Computed values

When rocksalt SrTe (No. 225) is calculated with PBE, the calculated band gap is 1.74 eV. Experiment gives it a smallest direct gap of 3.6 eV (optical spectroscopy).